Compound & Space group & Case & Functional & Result & measured \\
\hline
monoclinic iron vanadium oxide Fe$_{2}$VO$_{5}$ & C2/c & - & r2SCAN+U & net spin moment 0.00 μ_B/atom & - \\
orthorhombic silver copper oxide AgCu$_{3}$O$_{2}$ & Cmce & temperature: 300 & Boltzmann equation in PET-MAD, on a structure that the potential relaxed and DFT didn't & wave-like tunneling fraction of κ$_{L}$ at 300 K from the Boltzmann transport equation with a machine learning potential 17.59 %; τ$_{4ph}$⁻¹/τ$_{tot}$⁻¹ for heat-carrying phonons at T = 300 K (machine-learned potential, Boltzmann equation) 18.3 %; thermal-conductivity-weighted median phonon mean free path at 300 K from the BTE with a machine-learning interatomic potential 2.4 nm; a-axis lattice thermal conductivity at 300 K (BTE, machine-learned potential) 1.29 W m-1 K-1; κ$_{ph}$,b (300 K, MLIP + BTE) 1.74 W m-1 K-1; c-axis lattice thermal conductivity at 300 K from the Boltzmann transport equation with a machine-learned potential 1.34 W m-1 K-1 & - \\
rhombohedral beryllium tungsten oxide BeW$_{6}$O$_{12}$ & R3 & - & r2SCAN, Reuss's bound at 300 K & bulk modulus in the Reuss approximation at T = 300 K from the r2SCAN meta-GGA 148.2 GPa & - \\
tetragonal Ag$_{2}$ZnSiTe$_{4}$ & I$\bar{4}$ & temperature: 300, bands: hse06, carriers: electrons, doping: 19 & strained cells' stresses (r2SCAN+rVV10) & input longitudinal modulus for the AMSET calculation 73 GPa & - \\
ScAl(BO3)2 & R-3 & temperature: 300, grain: 20, mass of: Al, mass: 45.0 & Boltzmann equation in the hybrid HSE06, with Al's mass set to 45 & off-diagonal share of the phonon thermal conductivity at 300 K in an HSE06 BTE calculation with the mass of one atomic species changed 1.95 %; HSE06-BTE ratio of four-phonon to total scattering for heat-conducting modes at T = 300 K, with the mass of one atomic species altered 2.9 %; phonon mean free path at 50% cumulative lattice thermal conductivity at 300 K (BTE, HSE06, one element's mass changed) 39.6 nm; a-axis lattice thermal conductivity at 300 K (BTE, HSE06, atomic mass of one element modified) 20.17 W m-1 K-1; κ$_{L}$ along b at 300 K (BTE, HSE06, one element's mass modified) 20.17 W m-1 K-1; c-axis κ$_{L}$ at 300 K (HSE06, phonon BTE, one element's mass modified) 16.24 W m-1 K-1 & - \\
rhombohedral Sc-Mo compound Sc$_{4}$Mo$_{3}$ & R$\bar{3}$ & start: r²SCAN & G0W0 from r2SCAN & τ$_{e}$ at 2 eV (G₀W₀) 3.9 fs; G₀W₀ IMFP for 2 eV electrons 0.6 nm; hot-hole lifetime at 2 eV (G0W0) 4.1 fs; hole IMFP at 2 eV (G0W0) 0.5 nm; G₀W₀ IMFP for 5 eV electrons 0.2 nm & - \\
orthorhombic CuMgVO$_{4}$(OH) & P2$_{1}$2$_{1}$2$_{1}$ & - & HSE06 & computed electronic band gap 3.63 eV & - \\
monoclinic strontium tellurite & P2$_{1}$/c & spin-restricted & r2SCAN & cell volume per atom 17.1 Å³ per atom & SrTeO3 (C2): volume = 17.89 Å³/atom (295 K, diffraction) \\